Calculated properties

Mo₆PtAl [P4̄m2], +1.5% strain applied along the [100] axis | EAM (force field) | cell volume per atom: 16.3 Å^3/atom
full-Heusler Co₂FeAl | WC | average band velocity magnitude at E_F: 6.076 10⁵ m/s | maximum local spin moment: 2.718 Bohr magnetons [measured: CoFe0.5Al0.5 (Pm-3m): ordered moment 2.68 μB (film, 10 nm, for Fe, 300 K, XMCD sum rules)]
hexagonal GST147 [P3̄m1] | rVV10 | calculated E_gap: 0.15 eV [measured: GeSb4Te7 (amorphous): optical gap 0.5 eV (film, optical transmission)]
TiTaGeSi₃ [C222], under biaxial strain of -4.5% in the (010) plane | DFT (r2SCAN) | calculated E_gap: 0.00 eV
WSeTe, sheet | DFT (PBEsol) | calculated direct band gap: 1.435 eV
Zn₂NCl [P3m1], under biaxial strain of +1% in the (0001) plane | PBE+D3(BJ) | E_strained − E_unstrained: 1.862 meV atom⁻¹ | mean in-plane stress σ_∥ (positive = tensile): 1.847 GPa
ordered Si₀.₅Ge₀.₅ [Pmma], under biaxial strain of -1.2% in the (100) plane | GFN1-xTB (tight binding) | wavenumber of the lowest-lying optical phonon at the Brillouin zone centre (negative if imaginary): 78.08 1/cm
orthorhombic disilver sulfate [Fddd], under biaxial strain of -2% in the (100) plane | HSE06@PBE | calculated E_gap: 3.04 eV [measured: unstrained Ag2SO4 (orthorhombic, Fddd): band gap 3.86 eV (powder, 300 K, UV-vis-NIR diffuse reflectance)]
FeCoTe₂, 2D sheet, isotropic in-plane strain of +2.25% | DFT (PBE) (remark: doubtful) | DOS near E_F (about ±0.2 eV): 0.577 states/eV per atom
ordered In₀.₅Al₀.₅P [P4̄m2], +1% strain applied along the [001] axis | revPBE+D3(BJ) | E_strained − E_unstrained: 0.447 meV atom⁻¹ | applied uniaxial stress (σ > 0 for tension): 0.694 GPa
LuNi₂Si₂ [I4/mmm] | DFT (PBE) | cell volume per atom: 14.6 Å^3/atom
InScAl₂N₄ [P3m1], under biaxial strain of +1% in the (101̄0) plane | DFT (r2SCAN) | hole conductivity effective mass (directional harmonic mean): 0.822 m_0 | E_strained − E_unstrained: 2.376 meV atom⁻¹ | mean in-plane stress σ_∥ (positive = tensile): 2.989 GPa
Sn₂SiGeS₈ [Imm2] | MACE-MPA-0 (machine-learned potential) | formation energy per atom: -0.14 eV/atom
CsScCl₃ [P6₃/mmc], in the unit cell of CsTiCl₃ | DFT (PBE) | nearest-neighbor distance averaged over all atoms: 2.789 Å | average Sc-site bond length (8 nearest neighbors): 2.644 Å
ordered Si₀.₂₅Ge₀.₇₅ [R3m] | DFT (PBE) | formation energy per atom: 0.02 eV/atom
Li₂PbGeS₄ [I4̄] | DFT (PBEsol) | average electron effective mass: 0.92 m_0